DFT results

arsenic(III) selenide (As$_2$Se$_3$) (space group R-3m), ultrathin sheet, 3 layers
functional: HSE06+D3(BJ)
ionization energy: 5.31 eV

(100)-oriented TaNbO$_5$ surface (space group Pmn2$_1$), 3.9 Å film
functional: PBE+rVV10L
ionization energy: 6.78 eV

(110)-oriented chalcopyrite cadmium tin diarsenide surface, 8.6 Å film
functional: DFT-PBEsol
ionization energy: 4.94 eV

alpha-germanium(II) selenide, ultrathin sheet, 3 layers
functional: r2SCAN+rVV10
ionization energy: 4.95 eV
experimental value: GeSe (orthorhombic layered, Pnma): ionisation energy 5.48 eV (XPS)

BiSb3SeTe5 (space group Cm), (010) surface, 8.5 Å film
functional: revPBE
ionization energy: 4.87 eV

InGaSeTe (space group Cm), ultrathin sheet, 2 layers
functional: rev-vdW-DF2
remark: doubtful
ionization energy: 5.35 eV

(001)-oriented rock-salt lithium iodide surface, 5.9 Å film
functional: DFT-PBEsol
ionization energy: 6.13 eV
experimental value: LiI (Fm-3m): ionisation energy 7.3 eV (photoemission threshold)

WMoO6 (space group Pmn21), sheet, 2 layers
functional: HSE06@PBE
ionization energy: 9.95 eV

aluminium nitride (AlN), ultrathin sheet
functional: DFT (LDA)
ionization energy: 5.52 eV

gallium monosulfide (GaS) (space group P6$_3$mc), ultrathin sheet, 2 layers
functional: DFT (LDA)
ionization energy: 6.09 eV
experimental value: GaS (P63/mmc): ionisation energy 6.5 eV (ultraviolet photoemission in ultrahigh vacuum)

lautite (CuAsS) (space group Pnma), (100) slab, 5.6 Å film
functional: DFT (LDA)
ionization energy: 4.75 eV

(11-20)-oriented InGa$_2$Al$_2$As$_5$ surface (space group R3m), 4.1 Å film
functional: DFT-PBE
ionization energy: 5.33 eV

aluminum monophosphide (AlP), (110)-oriented film, about 8 Å thick, with N for the outermost P
functional: DFT-HSE06
ionization energy: 5.49 eV

(001)-oriented Cd$_2$As$_3$I surface (space group C2/c), 7.8 Å film
functional: revPBE
ionization energy: 4.62 eV

3C-SiC (space group F-43m), (110) surface, 12.3 Å film, hydrogen-capped
functional: HSE06@PBE
ionization energy: 5.67 eV

α-MoO3 (space group Pnma), sheet, 2 layers
functional: r2SCAN+rVV10
ionization energy: 8.83 eV
experimental value: MoO3 (Pnma): ionisation energy 9.5 eV

Cd$_2$SbPS$_6$ (space group Cm), ultrathin sheet, 2 layers
functional: PBE+D3
remark: doubtful
ionization energy: 6.05 eV

(110)-oriented zinc-blende Si$_{0.5}$Ge$_{0.5}$ surface, 11.8 Å film, hydrogen-capped
functional: HSE06@PBE
ionization energy: 4.77 eV

(110)-oriented SrCaPCl surface (space group P4/mmm), 15.2 Å film
functional: DFT-HSE06
ionization energy: 3.69 eV

(11-20)-oriented ilmenite-type lithium metaniobate surface, 5.2 Å film
functional: DFT-PBEsol
ionization energy: 7.15 eV

(11-20)-oriented ordered Cd$_{0.5}$Hg$_{0.5}$Te surface (space group P3m1), 9.2 Å film
functional: DFT-PBEsol
ionization energy: 5.22 eV

(001)-oriented NaCl-type calcium monoselenide surface, 5.9 Å film
functional: DFT-PBEsol
ionization energy: 4.93 eV

(010)-oriented Na$_3$PN$_2$O$_6$ surface (space group Imm2), 5.2 Å film
functional: revPBE
ionization energy: 4.75 eV

potassium iodide (KI) (space group Pm-3m), (110) slab, 6.1 Å film
functional: PBE0@PBE
ionization energy: 6.20 eV
experimental value: KI (Fm-3m): ionisation energy 7.19 eV (photoelectric threshold)